| Compound | Space group | System | Theory | Remark | Ionization energy [eV] | observed |
|---|---|---|---|---|---|---|
| β-gallia(100) slab | #12 | 11.8 Å thick layer | DFT-PBE | - | 6.94 | - |
| Si (silicon) | - | (111) facet, 15.8 Å film with H-terminated surfaces | DFT-HSE06 | - | 5.13 | - |
| wurtzite magnesium telluride(112̄0) slab | #186 | 4.6 Å thick layer | DFT-PBEsol | - | 6.03 | - |
| HfSTe | - | sheet | DFT-HSE06 | - | 4.85 | - |
| MgZnS₂(112̄0) slab | #160 | 5.8 Å thick layer | DFT-PBE | - | 6.06 | - |
| Cd₂SnO₄ (cadmium orthostannate) | - | (010) thin film, about 10 Å thick, with germanium in place of the outermost cadmium | DFT-PBEsol | - | 6.03 | - |
| 1T-tin(IV) selenide | #164 | 2D form, 1L | PBE+D3(BJ) | - | 5.95 | - |
| Sr₂TiSnO₆(100) slab | #87 | 5.6 Å thick layer | DFT-r2SCAN | - | 5.64 | - |
| Bi₂Te₂S | #160 | 2D form, thickness of 3 layers | PBE+D3(BJ) | doubtful | 4.17 | - |
| 3R-WS2 | R3m | sheet, 1 layer | rev-vdW-DF2 | - | 5.91 | WS2 (R3m): ionisation energy = 5.74 eV (film, 1 layer) |
| SiC (silicon carbide) | #187 | 2D form, thickness of 3 layers | rev-vdW-DF2 | - | 5.32 | SiC (phase not stated): ionisation energy = 6.46 eV (p-type; sum of electron affinity and band gap) |
| HfSiC₂(112̄0) slab | #156 | 8.2 Å thick layer | HSE06@PBE | - | 4.02 | - |
| Zn₂SeTe(112̄0) slab | #156 | 10.3 Å thick layer | SCAN | - | 5.56 | - |
| Sn₂SSe(112̄0) slab | #166 | 4.1 Å thick layer | optB88-vdW | - | 4.91 | - |
| MgS2 | R-3m | (11-20) surface, 21.9 Å film | r²SCAN+D4 | - | 5.32 | - |
| HgZn₃S₄(010) slab | #8 | 9.6 Å thick layer | LAK | - | 6.26 | - |
| Si₃H | - | 2D form, Cl substituted for the outermost H atoms | WC | - | 5.65 | - |
| InGaS₂ | #160 | 2D form, thickness of 2 layers | DFT (LDA) | doubtful | 5.85 | - |
| GaAl₂P₃(010) slab | #9 | 17.5 Å thick layer | PBE+D3(BJ) | - | 5.61 | - |
| Ge₂SiN₄(010) slab | #11 | 6.0 Å thick layer | DFT-PBEsol | - | 6.25 | - |
| InGaPAs | - | (112̄0) thin film, roughly 8 angstroms thick, using the ordered phase's crystallographic axes | HSE06@PBE | - | 5.56 | - |
| B₄PN₃ | - | 2D form | DFT-HSE06 | - | 5.73 | - |
| Cr₂Si₂TeS₅ | - | 2D form | WC | not the ground state; doubtful | 5.49 | - |
| In3P2As | P3m1 | (11-20) surface, 10.5 Å film | HSE03 | - | 5.38 | - |
| KCl (potassium chloride) | - | (001) facet, 6.2 Å thick layer | PBE0@PBE | - | 7.67 | KCl (Fm-3m): ionisation energy = 8.6 eV (slow-electron absorption) |
| GaInAsSb(112̄0) slab | #160 | 6.6 Å thick layer | DFT-PBEsol | - | 4.71 | - |
| Bi₄InSbTe₉ | #8 | 2D form, thickness of 2 layers | PBE+D3(BJ) | doubtful | 5.08 | - |
| antimonselite (antimony(III) selenide) | - | 2D form, thickness of 2 layers | r²SCAN+D4 | - | 5.19 | Sb2Se3 (orthorhombic, Pbnm setting, Pnma): ionisation energy = 5.13 eV ((100) face, XPS valence band edge and secondary electron cut-off) |
| Si₃GeSn₂(100) slab | #44 | 4.1 Å film with H-terminated surfaces | DFT-HSE06 | - | 5.28 | - |
| Ge₂SSe | #11 | 2D form, thickness of 2 layers | DFT (LDA) | - | 4.55 | Ge2SSe (alloy, Pnma): ionisation energy = 5.6 eV (XPS) |
| LaNbO₄ (lanthanum niobate) | #88 | (001) facet, 11.5 Å thick layer | DFT-PBEsol | - | 6.90 | - |
| ZrSiO4 | I-4m2 | (100) surface, 7.4 Å film | DFT-PBEsol | - | 5.83 | - |